Q: What does LDA give for a nanosheet of FeIBr (remark: doubtful)?
A: The work function is 5.1 eV.

Q: What does PBE give for a (101)-oriented surface of Ta₂Co (I4/mcm) (film thickness 3.9 Å)?
A: The work function is 4.1 eV.

Task: estimate the PBEsol result for a (101̄0)-oriented surface of WTiN₂ (P3̄m1) (film thickness 9.9 Å).
Answer: work function 3.9 eV

Q: What does LDA give for a (100)-oriented surface of FeB-type titanium monosilicide (film thickness 6.5 Å)?
A: The work function is 2.9 eV.

Task: estimate the PBE result for a (112̄0)-oriented surface of Ge₄Si₃C (P3m1) (film thickness 5.7 Å).
Answer: work function 4.8 eV

Task: estimate the r2SCAN result for a thin film exposing the (110) face of Ra (radium) (approximately 11 Å thick).
Answer: work function 2.3 eV

Q: What does PBE+D3(BJ) give for a nanosheet of HfVSe₄ (P2/m) (1-layer-thick film)?
A: The work function is 5.4 eV.

Task: estimate the r2SCAN+D3(BJ) result for the (110) surface of Li2AuGa (F-43m) (6.5 Å film).
Answer: work function 3.7 eV

Task: estimate the revPBE result for the (010) surface of PtPdSi2 (Pmc21) (12.2 Å film).
Answer: work function 4.7 eV

Task: estimate the rev-vdW-DF2 result for the (100) surface of TaNbN2 (Imm2) (8.8 Å film).
Answer: work function 4.5 eV

Task: estimate the PBE result for the (001) surface of Co2Cu2Al (I4/mmm) (14.6 Å film).
Answer: work function 4.5 eV

Q: What does PBE give for the (001) surface of monoclinic Cr3Se4 (C2/m) (5.7 Å film)?
A: The work function is 5.1 eV.

Q: What does optB86b-vdW give for a (111)-oriented surface of AgSn₂ (Fm3̄m) (film thickness 7.9 Å)?
A: The work function is 4.2 eV.

Q: What does LDA give for a nanosheet of WAsBr (P6₃mc) (2-layer) (remark: doubtful)?
A: The work function is 6.0 eV.

Q: What does WC give for a (010)-oriented surface of IrCS₄ (P2₁/c) (film thickness 8.5 Å)?
A: The work function is 4.8 eV.

Task: estimate the PBE+D3(BJ) result for a nanosheet of VS₂ (vanadium(IV) sulfide) (P3̄m1) (4-layer).
Answer: work function 5.5 eV

Q: What does PBEsol give for a (101)-oriented surface of LaRu₂P₂ (I4/mmm) (film thickness 11.3 Å)?
A: The work function is 4.7 eV.

Task: estimate the PBE result for a (001)-oriented surface of FeAsS (iron arsenide sulfide) (P2₁/c) (film thickness 5.3 Å) (remark: doubtful).
Answer: work function 4.6 eV

Task: estimate the PBE result for a (112̄0)-oriented surface of rhombohedral elemental bismuth (R3̄m) (film thickness 13.8 Å).
Answer: work function 4.0 eV
When Bi (rhombohedral, R-3m) is measured, the work function is 4.34 eV.

Q: What does PBE give for a (110)-oriented surface of ordered W₀.₅Mo₀.₅GeSi (C2/m) (film thickness 9.1 Å)?
A: The work function is 4.9 eV.

Q: What does LDA give for a neutral antimony-site vacancy (site 2 of 4) in a sheet of ordered GeSb₂Se₁.₅Te₂.₅ (supercell of 28 atoms) (remark: doubtful)?
A: The work function is 5.8 eV.

Task: estimate the PBE result for a (001)-oriented surface of C49 titanium disilicide (Cmcm) (film thickness 8.9 Å).
Answer: work function 4.5 eV
As measured, TiSi2 (Fddd) has a work function of 3.95 eV.

Task: estimate the PBE result for a (112̄0)-oriented surface of RhCo (P6̄m2) (film thickness 5.3 Å).
Answer: work function 4.5 eV

Task: estimate the r2SCAN result for a (001)-oriented surface of IrSi (iridium monosilicide) (P2₁3) (film thickness 7.1 Å).
Answer: work function 4.7 eV
In experiments on IrSi (Pnma), the work function is 5.08 eV (photoemission in UHV).